Relaxed structures from a DFT study of interstitial F in ZrSiO4 (I41/amd)

They can include metastable forms and reference structures, such as a clean host or a free molecule. Learned potentials proposed many of the starting structures, and made any amorphous part.

A periodic cell (FO64Si16Zr16, charge -1), relaxed in DD-RSH-CAM:
97
Lattice="6.6226 -6.6226 5.988 6.6226 6.6226 5.988 -6.6226 -6.6226 5.988" pbc="T T T"
O -1.228 -1.661 2.647
O 1.197 -1.661 2.661
Si -0.026 -1.653 3.726
Zr 3.312 1.631 3.729
O 3.304 -2.875 4.166
O 3.317 -0.462 4.155
O -0.017 -2.859 4.81
O -0.013 -0.443 4.805
Si 3.304 -1.663 5.239
Zr -0.037 -4.957 5.251
O -2.154 -4.917 5.597
O 4.521 -4.936 5.623
O -4.552 -4.972 5.66
O 2.116 -4.989 5.703
O 2.115 1.645 5.653
O 4.529 1.634 5.669
O 2.089 -1.645 6.305
O 4.504 -1.641 6.328
Si -3.326 -4.973 6.712
Zr -0.005 -1.64 6.716
Si 3.316 1.659 6.738
Zr 6.603 4.957 6.749
Si 3.361 -4.952 6.753
Zr 6.61 -1.671 6.754
O -0.385 -6.078 7.101
O 6.622 -6.179 7.171
O 6.607 -3.765 7.187
O 0.007 -3.721 7.159
O 6.639 0.437 7.154
O 6.622 2.853 7.154
F 1.659 -6.925 7.463
O -3.32 -6.179 7.794
O -3.305 -3.765 7.777
O 3.294 -3.72 7.806
O 3.293 0.445 7.811
O 3.352 2.847 7.833
O 3.69 -6.074 7.868
Zr -3.301 -8.289 8.216
Zr 3.207 -8.231 8.185
Si -0.059 -4.953 8.213
Zr 3.306 -1.64 8.248
Si 6.63 1.647 8.232
Si 6.628 -4.973 8.253
O -1.202 -1.64 8.636
O -1.207 -8.271 8.668
O 7.836 -1.683 8.661
O 1.212 -1.645 8.66
O 5.421 -1.622 8.671
O 1.183 -8.679 8.769
O 1.187 -4.995 9.26
O 7.854 -4.971 9.305
O -1.218 -4.935 9.342
O 5.424 1.626 9.308
O 7.836 1.659 9.313
O 5.457 -4.916 9.368
Zr 3.339 -4.957 9.715
Si -0.003 -1.663 9.726
Si 6.634 -1.651 9.749
Zr 9.921 1.634 9.747
Zr 3.301 1.682 9.713
Si -0.026 -8.374 9.765
O 3.33 -9.481 10.141
O 3.231 -7.063 10.126
O 10.042 -2.907 10.062
O 3.318 -2.858 10.155
O 9.896 -0.496 10.162
O 3.314 -0.443 10.16
O 0.024 -7.116 10.792
O -0.003 -2.875 10.799
O 6.59 -2.858 10.811
O -0.015 -0.461 10.81
O 6.695 -0.441 10.827
O -0.113 -9.528 10.887
Zr -0.01 -11.613 11.236
Si 3.29 -8.274 11.204
Zr 0.003 -4.988 11.207
Zr 6.625 -4.941 11.24
Si 9.948 -1.756 11.187
Si 3.328 -1.652 11.239
O 2.089 -4.964 11.64
O 4.501 -4.997 11.646
O 8.74 -2.079 12.179
O 2.088 -8.304 12.292
O 4.502 -8.245 12.281
O 2.104 -1.661 12.304
O 4.53 -1.66 12.317
O 11.128 -1.645 12.285
Si 3.294 -4.977 12.722
Zr 6.721 -1.609 12.765
O 6.631 -6.178 13.142
O 6.573 -3.775 13.121
O 3.285 -6.186 13.8
O 3.302 -3.77 13.799
Zr 3.314 -8.295 14.198
Si 6.608 -4.964 14.215
O 5.396 -4.989 15.284
O 7.81 -4.975 15.299

A periodic cell (FO64Si16Zr16, atomic moments summing to 0.9 μB), relaxed in r2SCAN:
97
Lattice="6.6226 -6.6226 5.988 6.6226 6.6226 5.988 -6.6226 -6.6226 5.988" pbc="T T T"
F 1.136 0.387 1.388
O 1.222 -1.76 2.683
O -1.21 -1.72 2.681
Zr 3.312 1.646 3.742
Si 0.007 -1.707 3.757
O 3.308 -2.878 4.153
O 3.301 -0.445 4.16
O -0.001 -2.907 4.842
O 0.009 -0.467 4.804
Zr 0.001 -4.988 5.241
Si 3.315 -1.666 5.235
O -4.485 -4.929 5.605
O 4.487 -4.874 5.6
O -2.068 -4.957 5.652
O 2.075 -4.983 5.664
O 2.1 1.638 5.671
O 4.538 1.638 5.663
O 2.1 -1.672 6.313
O 4.543 -1.674 6.301
Si -3.29 -4.971 6.72
Si 3.305 -4.959 6.719
Zr 0.009 -1.671 6.745
Zr 6.636 -1.691 6.736
Si 3.319 1.635 6.738
Zr 6.627 4.924 6.757
O 5.836 -6.17 7.141
O 6.688 -3.828 7.133
O 6.616 2.848 7.148
O 0.001 -6.201 7.164
O 0.005 -3.755 7.179
O 6.631 0.407 7.156
O -3.165 -6.192 7.798
O 3.335 -6.198 7.779
O -3.328 -3.763 7.807
O 3.311 -3.758 7.807
O 3.323 0.414 7.808
O 3.309 2.854 7.812
Zr -3.297 -8.297 8.229
Zr 3.32 -8.303 8.229
Si 0.007 -4.982 8.238
Si 6.619 -5.045 8.221
Zr 3.319 -1.669 8.235
Si 6.623 1.628 8.226
O 5.419 -1.696 8.647
O -1.211 -8.299 8.658
O 1.232 -8.287 8.657
O 1.231 -1.657 8.672
O 7.851 -1.675 8.654
O -1.208 -1.647 8.683
O -1.204 -4.966 9.321
O 1.234 -4.992 9.303
O 5.419 -4.942 9.338
O 5.407 1.635 9.296
O 7.843 1.643 9.295
O 7.812 -4.942 9.361
Si 0.01 -8.287 9.724
Zr 3.33 -4.979 9.731
Si 6.633 -1.677 9.729
Zr 3.319 1.646 9.729
Zr 9.923 1.65 9.719
Si 0.017 -1.654 9.751
O 3.328 -9.5 10.142
O 3.33 -7.068 10.149
O 3.329 -2.894 10.145
O 9.93 -2.89 10.145
O 3.322 -0.456 10.166
O 9.952 -0.447 10.169
O 0.007 -9.513 10.791
O 0.008 -7.078 10.803
O 0.013 -2.879 10.818
O 6.632 -2.877 10.818
O 0.04 -0.443 10.85
O 6.626 -0.449 10.791
Zr -0.019 -11.58 11.189
Si 3.323 -8.289 11.224
Zr 0.007 -4.989 11.22
Zr 6.63 -4.976 11.221
Si 3.324 -1.686 11.228
Si 9.941 -1.68 11.227
O 2.095 -4.979 11.654
O 4.534 -4.988 11.656
O 2.098 -8.29 12.29
O 4.537 -8.296 12.307
O 2.111 -1.738 12.305
O 4.545 -1.682 12.296
O 8.722 -1.667 12.299
O 11.159 -1.742 12.297
Si 3.316 -4.986 12.724
Zr 6.631 -1.669 12.722
O 6.628 -6.206 13.144
O 6.628 -3.759 13.15
O 3.308 -6.207 13.796
O 3.333 -3.77 13.801
Zr 3.322 -8.293 14.224
Si 6.629 -4.984 14.209
O 5.412 -4.989 15.289
O 7.841 -4.985 15.287

A periodic cell (FO64Si16Zr16, atomic moments summing to 0.9 μB), relaxed in r2SCAN:
97
Lattice="6.6226 -6.6226 5.988 6.6226 6.6226 5.988 -6.6226 -6.6226 5.988" pbc="T T T"
O -1.225 -1.742 2.673
O 1.212 -1.666 2.671
Si -0.007 -1.68 3.743
Zr 3.311 1.634 3.741
O 3.302 -2.877 4.151
O 3.308 -0.449 4.179
O 0.004 -2.89 4.825
O -0.018 -0.447 4.801
Zr -0.001 -4.977 5.24
Si 3.301 -1.677 5.241
O -2.107 -4.965 5.649
O 2.121 -4.941 5.61
O 4.515 -4.941 5.633
O -4.545 -4.992 5.667
O 2.09 1.642 5.675
O 4.527 1.635 5.674
O 2.083 -1.676 6.316
O 4.515 -1.696 6.323
Si -3.318 -4.982 6.732
Si 3.314 -5.045 6.749
Zr -0.011 -1.671 6.734
Zr 6.615 -1.669 6.736
Si 3.31 1.628 6.744
Zr 6.613 4.943 6.742
O -0.147 -6.191 7.172
O 6.598 -6.197 7.191
O 0.017 -3.763 7.163
O 6.623 -3.757 7.163
O 6.61 0.415 7.162
O 6.625 2.854 7.159
F 2.175 -6.235 7.594
O -3.313 -6.201 7.805
O 4.097 -6.17 7.829
O -3.316 -3.756 7.792
O 3.246 -3.828 7.838
O 3.303 0.407 7.813
O 3.318 2.848 7.822
Zr -3.319 -8.292 8.236
Zr 3.307 -8.321 8.213
Zr 3.299 -1.691 8.234
Si 6.614 1.636 8.232
Si -0.021 -4.971 8.25
Si 6.629 -4.959 8.251
O 1.201 -8.36 8.654
O -1.234 -8.304 8.662
O -1.226 -1.673 8.651
O 1.214 -1.667 8.668
O 5.391 -1.674 8.669
O 7.834 -1.672 8.657
O -1.244 -4.957 9.318
O 7.859 -4.983 9.306
O 5.396 1.637 9.306
O 7.833 1.638 9.299
O 1.173 -4.929 9.366
O 5.447 -4.874 9.37
Si -0.012 -8.309 9.73
Si -0.012 -1.666 9.735
Si 6.619 -1.666 9.735
Zr 3.304 1.634 9.738
Zr 9.927 1.647 9.737
Zr 3.33 -4.957 9.769
O 3.298 -9.502 10.14
O 3.271 -7.065 10.109
O 9.934 -2.907 10.128
O 3.304 -2.89 10.167
O 3.304 -0.455 10.155
O 9.926 -0.466 10.167
O -0.018 -9.517 10.813
O -0.01 -7.079 10.793
O -0.017 -2.878 10.815
O 6.626 -2.878 10.817
O -0.019 -0.446 10.809
O 6.633 -0.446 10.81
Zr -0.018 -11.602 11.227
Si 3.294 -8.276 11.207
Zr -0.008 -4.976 11.229
Zr 6.633 -4.973 11.239
Si 3.301 -1.664 11.235
Si 9.927 -1.707 11.213
O 2.093 -4.985 11.659
O 4.521 -4.989 11.657
O 2.081 -8.281 12.286
O 4.519 -8.27 12.275
O 8.712 -1.76 12.287
O 2.079 -1.665 12.301
O 4.523 -1.676 12.3
O 11.144 -1.721 12.29
Si 3.305 -4.985 12.737
Zr 6.609 -1.675 12.729
O 6.625 -6.207 13.15
O 6.601 -3.77 13.146
O 3.305 -6.206 13.802
O 3.306 -3.759 13.797
Zr 3.303 -8.294 14.213
Si 6.618 -4.986 14.222
O 5.399 -4.988 15.29
O 7.839 -4.979 15.292
